First-principles data

Formula; Symmetry; System; Method; Remark; Result; observed
BiSb3Se4Te2; Pm, #6; two-dimensional (2D) nanosheet, number of layers: 1; PBE+D3(BJ); doubtful; hole eff. mass (directional harmonic avg.) 0.822 mₑ; -
rhombohedral WS2; -; two-dimensional (2D) nanosheet, number of layers: 1; rev-vdW-DF2; -; ionisation energy 5.91 eV; WS2 (R3m): ionisation energy 5.74 eV (film, 1 layer)
TaTe2; -; two-dimensional (2D) nanosheet; DFT (PBEsol); doubtful; DOS near EF (about ±0.4 eV) 0.756 states/eV per atom; -
Mg4AlSb; R-3m, #166; -; DFT (PBEsol); -; "lattice parameter along the a axis 4.688 Å; unit-cell parameter c 23.65 Å; theoretical density 2.722 g/cm^3; average nearest-neighbor distance 2.804 Å; closest atom–atom distance 2.735 Å"; -